HSE06 run on KBC2N4 (space group I-42d) finished: calculated direct gap E_g^dir = 5.90 eV
r2SCAN+rVV10 run on RbAuI₂Br (space group C2/m) finished: volume per atom = 37.0 Å³/atom
HSE06 run on CsCoO₂ (space group Fdd2) finished: net spin moment = 0.00 μB/atom
DD-r2SCANH with spin-orbit coupling run on Li2CuN (space group Pbcm) finished: DD-r²SCANH direct–fundamental gap difference E_g,dir − E_g = 0.12 eV
r2SCANh run on LiYOTe (space group P4/nmm) finished: net spin moment = 0.00 μB/atom
r2SCAN+rVV10 run on Li₂CrCl₄ (space group C2/m) finished: ρ = 2.57 g/cm^3, signed distance to the hull of all other phases (positive above) = 7 meV atom⁻¹, energy of cohesion = 3.58 eV atom⁻¹
r2SCAN run on RhIrO4 (space group I41md) finished: E_form = -0.97 eV atom⁻¹
r2SCAN+rVV10 run on CsPb2Br5 (space group Cmmm) finished: E_form = -1.28 eV atom⁻¹
HSE06 run on AgAlTe2 (space group P41212) finished: calculated bandgap energy = 2.04 eV [expt.: AgAlTe2 (I-42d): band gap = 2.27 eV (300 K, room-temperature measurement quoted from Tell et al.)]
HSE06 run on CsSbBr₆ (space group F4̄3m) finished: calculated bandgap energy = 1.46 eV
HSE06 run on ordered AuI₀.₅Br₀.₅ (space group Cmme) finished: calculated bandgap energy = 2.22 eV
r2SCAN+D4 run on SeBr2 (space group R-3) finished: net spin moment = 0.00 μB/atom